DFT results

## ilmenite-type manganese metastannate, +2.25% shear strain between [11-20] and [0001]
SevenNet-l3i5 (machine-learned potential) results
remark: not the ground state
energy relative to the unstrained cell: 0.706 meV/atom
shear stress: 0.805 GPa

## TiZrCN [R3m]
GGA-PBEsol results
volume: 11.0 Å³ per atom

## ordered Hg0.8Zn0.2S [R3m, #160], -1.6% biaxial strain in the (10-10) plane
Stillinger-Weber (force field) results
energy relative to the unstrained cell: 4.471 meV/atom
mean in-plane stress, positive in tension: -1.898 GPa

## Zr2GeSiS8 [Pmmm, #47]
revPBE results
density of states within about 0.4 eV of the Fermi level: 0.238 states/eV per atom

## GeSi2 [Imm2, #44]
GGA-PBEsol results
volume: 20.8 Å³ per atom

## CaCoSb [Pmc21, #26]
GGA-PBE results
net magnetic moment: 0.00 μB per atom

## Au2Bi [P63/mmc, #194]
GGA-PBEsol results
density of states within about 0.2 eV of the Fermi level: 0.362 states/eV per atom

## CuTiN2 [P63/mmc]
GGA-PBEsol results
density: 6.146 g/cm³
mean distance to the nearest neighbour: 2.090 Å
lattice constant a: 2.970 Å
lattice constant c: 9.860 Å
mean distance from the Ti site to its 6 nearest neighbours: 2.068 Å

## rock-salt ScN [Fm-3m], -1.5% biaxial strain in the (001) plane
LDA results
volume: 10.6 Å³ per atom
experiment: unstrained ScN (Fm-3m): volume 10.94 Å³/atom (diffraction)

## Al7P6As [R3m]
LDA results
remark: without LO-TO splitting
highest zone-center phonon frequency: 485 cm⁻¹

## BaSr2Ti2SnO9 [P3m1, #156], +3% biaxial strain in the (11-20) plane, other dimensions held
rigid-ion Morse (force field) results
energy relative to the unstrained cell: 25.72 meV/atom
mean in-plane stress, positive in tension: 10.01 GPa

## Hf3CN2 [P6322, #182], +2.4% biaxial strain in the (0001) plane
TPSS results
density of states within about 0.4 eV of the Fermi level: 0.299 states/eV per atom

## Li2Sn2C3 [R3m, #160], at 4 GPa
GGA-PBEsol results
change in volume: -3.913 %

## InSn4 [Ccce, #68]
PET-MAD-S 1.6 (machine-learned potential) results
formation energy: 0.16 eV per atom

## HfZr3Ti2N6 [Cm, #8], +1% biaxial strain in the (001) plane
GGA-PBEsol results
lattice constant a: 10.50 Å
lattice constant b: 3.175 Å
lattice constant c: 8.870 Å
density: 7.878 g/cm³
mean distance to the nearest neighbour: 2.185 Å
shortest distance from Ti to its first shell of neighbours: 2.102 Å

## Cs4GaVAs4 [I222, #23], -2.4% biaxial strain in the (010) plane
GGA-PBEsol results
net magnetic moment: 0.00 μB per atom